Calculated properties

r2SCAN run on thorium oxide (ThO2) in I41/amd, tetragonal (remark: without LO-TO splitting) finished: maximum zone-center phonon frequency (no LO-TO splitting) = 500 cm-1 [observed: ThO2 (Fm-3m): highest zone-centre phonon = 466 cm⁻¹ (by Raman spectroscopy, on a single crystal)]
Stillinger-Weber (force field) run on ordered HgSe0.25Te0.75 in P-43m, cubic (remark: without LO-TO splitting) finished: maximum zone-center phonon frequency (no LO-TO splitting) = 198 cm-1
PBE run on Al2CS in R3m, rhombohedral, (0001)-plane biaxial strain: -1.2% (remark: without LO-TO splitting) finished: maximum zone-center phonon frequency (no LO-TO splitting) = 721 cm-1
PBEsol run on Sr3Si2Sb4 in C2/c, monoclinic (remark: without LO-TO splitting) finished: maximum zone-center phonon frequency (no LO-TO splitting) = 429 cm-1
LDA run on PdFe in Pm-3m (remark: not the ground state; without LO-TO splitting) finished: maximum zone-center phonon frequency (no LO-TO splitting) = 183 cm-1
PBEsol run on CuPt-ordered InP0.5As0.5 in R3m, rhombohedral, (0001)-plane biaxial strain: -1% (remark: without LO-TO splitting) finished: maximum zone-center phonon frequency (no LO-TO splitting) = 307 cm-1
r2SCAN run on hexagonal diamond Si in P63/mmc, hexagonal (remark: without LO-TO splitting) finished: maximum zone-center phonon frequency (no LO-TO splitting) = 514 cm-1 [observed: highest zone-centre phonon = 516 cm⁻¹ (4-layer polytype, powder, Raman at room temperature)]
PBE+rVV10L run on hcp Ru in P63/mmc (remark: without LO-TO splitting) finished: maximum zone-center phonon frequency (no LO-TO splitting) = 258 cm-1
PBE run on KMgSb in P4/nmm, -3% biaxial strain in the (001) plane, other dimensions held (remark: without LO-TO splitting) finished: maximum zone-center phonon frequency (no LO-TO splitting) = 275 cm-1
PET-MAD-S 1.6+D3(BJ) (machine-learned potential) run on Ca4CBr4 in I4/mmm, tetragonal (remark: without LO-TO splitting) finished: maximum zone-center phonon frequency (no LO-TO splitting) = 372 cm-1
r2SCAN run on ordered Nb0.5Ta0.5N in P-3m1, trigonal (remark: without LO-TO splitting) finished: maximum zone-center phonon frequency (no LO-TO splitting) = 518 cm-1
r2SCAN run on ZnGaAlSe4 in I-4, at 1 GPa (remark: without LO-TO splitting) finished: maximum zone-center phonon frequency (no LO-TO splitting) = 375 cm-1